Calculated properties

monoclinic InGaAl₂O₆ (Cm), +3% biaxial strain in the (010) plane
functional: PBEsol
volume per atom: 11.3 Å³ per atom

cubic InCuNiSn (F4̄3m)
functional: PBEsol
volume per atom: 17.1 Å³ per atom

hexagonal SnS₂ (P6₃/mmc)
functional: PBE+D3
volume per atom: 22.7 Å³ per atom

tetragonal NiAg₂Cu₄ (I4mm)
functional: PBEsol
volume per atom: 12.7 Å³ per atom

trigonal TaVN₂ (P3m1)
functional: SevenNet-0 (machine-learned potential)
volume per atom: 11.5 Å³ per atom

orthorhombic Cr₂OTeI₂ (Pmm2)
functional: rev-vdW-DF2
volume per atom: 25.3 Å³ per atom

trigonal Si₂CGe (P3m1)
functional: rev-vdW-DF2
volume per atom: 15.6 Å³ per atom

MgIn2HfO6 (P-3m1)
functional: PBEsol
volume per atom: 12.6 Å³ per atom

PbS (Cmcm)
functional: vdW-DF2
volume per atom: 30.2 Å³ per atom
measured: PbS (Fm-3m): volume 26.15 Å³/atom (diffraction)

trigonal InB₂PAs₂ (P3m1)
functional: MACE-MPA-0 (machine-learned potential)
volume per atom: 17.2 Å³ per atom

HfNbSi2 (Pmmm)
functional: PET-OMat-S (machine-learned potential)
volume per atom: 16.8 Å³ per atom

cubic NiSi₂ (Fm3̄m)
functional: vdW-DF-cx
volume per atom: 13.4 Å³ per atom
measured: volume 13.17 Å³/atom (diffraction)